First-principles data

At the GW (G0W0@r²SCAN) level, zinc substituting for copper (ZnCu) (site 2 of 3) in triclinic Ag3Cu3P2S8 [P1, No. 1] (site fraction 1/6) (remark: doubtful) shows a computed largest Eg near the Fermi energy of 0.720 eV. When undoped Ag1.5Cu1.5PS4 (alloy, Pmn21) is measured, the band gap is 2.37 eV (diffuse reflectance).
According to HSE06, 2H-tungsten ditelluride has a computed largest Eg near the Fermi energy of 1.228 eV and a computed E_LUMO − E_HOMO of 1.228 eV. Measurements on WTe2 (1T' monolayer, Pmn21) find a band gap of 0.06 eV (monolayer, film, ARPES).